MACE-MPA-0 (machine-learned potential) gives TaNbAl6 (Cmmm) (-2.25% biaxial strain in the (010) plane) a cell volume per atom of 15 A^3/atom.
rev-vdW-DF2 predicts that PtBrCl (Cc, #9) has a cell volume per atom of 25 A^3/atom.
DFT-PBEsol gives Mn3Ga (Pm-3n) a cell volume per atom of 11 A^3/atom.
SevenNet-0 (machine-learned potential) predicts that Ni3SO6 (R3) (remark: not the ground state) has a cell volume per atom of 9 A^3/atom.
GFN1-xTB (tight binding) gives ZrS3 (P21/m) (remark: doubtful: it relaxed to a cell whose proportions differ from the given one's by over 8%) a cell volume per atom of 19 A^3/atom.
DFT-PBEsol gives zirconium disulfide (ZrS2) (Pca2_1, #29) a cell volume per atom of 19 A^3/atom.
Tersoff (force field) predicts that ordered Ge0.25Si0.75 (Cmcm, #63) has a cell volume per atom of 21 A^3/atom.
DFT-PBEsol predicts that ordered Ge1.5Si1.5N4 (P-6, #174) (+1.5% axial strain in the [1-100] direction) has a cell volume per atom of 12 A^3/atom.
PET-OMat-S+D3(BJ) (machine-learned potential) gives ordered Hg0.5Zn0.5Te (R3m, #160) (+1% equibiaxial strain in (11-20)) a cell volume per atom of 32 A^3/atom.
DFT (LDA) predicts that SnCd2Se2Te (P3m1, #156) (at 4.5 GPa) has a cell volume per atom of 23 A^3/atom.
DFT-PBEsol predicts that ilmenite-type MnGeO3 (R-3) has a cell volume per atom of 10 A^3/atom. As measured, MnGeO3 (Pbca) has a volume of 12.07 Å³/atom (diffraction).
GFN1-xTB (tight binding) predicts that ordered Ga0.75Al0.25As (R3m, #160) has a cell volume per atom of 23 A^3/atom.
DFT (LDA) predicts that Li2SeO (P6_3mc, #186) has a cell volume per atom of 12 A^3/atom.
rSCAN predicts that LaFe3Si2 (P6/mmm, #191) (+2.4% equibiaxial strain in (0001)) has a cell volume per atom of 16 A^3/atom.
PET-MAD-S 1.6 (machine-learned potential) gives zinc telluride (ZnTe) (-1.5% equibiaxial strain in (001)) a cell volume per atom of 28 A^3/atom. As measured, unstrained ZnTe (F-43m) has a volume of 28.22 Å³/atom (diffraction).
SevenNet-0+D3(BJ) (machine-learned potential) gives CdZn2HgSe2Te2 (Cmm2) a cell volume per atom of 29 A^3/atom.
DFT-PBEsol predicts that thallium bismuth telluride (TlBiTe2) (R-3m, #166) has a cell volume per atom of 34 A^3/atom.
PET-MAD-S 1.6 (machine-learned potential) predicts that Si2N2O (Cmc21) (at 10 GPa) has a cell volume per atom of 11 A^3/atom. Experimentally, Si2N2O (Cmc21) at ambient pressure has a volume of 11.82 Å³/atom (diffraction).
DFT-PBE gives Zn2CdO3 (Cmc21) (+1% biaxial strain in the (001) plane) a cell volume per atom of 14 A^3/atom.
PBE+U predicts that Li5CrGe2O8 (C2, #5) has a cell volume per atom of 12 A^3/atom.
EAM (force field) gives Pt3Cu3Al2 (R-3m, #166) (remark: doubtful: it relaxed to a cell whose proportions differ from the given one's by over 8%) a cell volume per atom of 14 A^3/atom.
DFT-PBE gives RuPdCo2Ge4 (Pm) a cell volume per atom of 15 A^3/atom.
DFT-PBEsol predicts that Hf4Ti3N7 (R-3m, #166) (+1.5% axial strain in the [0001] direction) has a cell volume per atom of 11 A^3/atom.
DFT-PBE predicts that Ru2TiAl3 (Pmmm) has a cell volume per atom of 14 A^3/atom.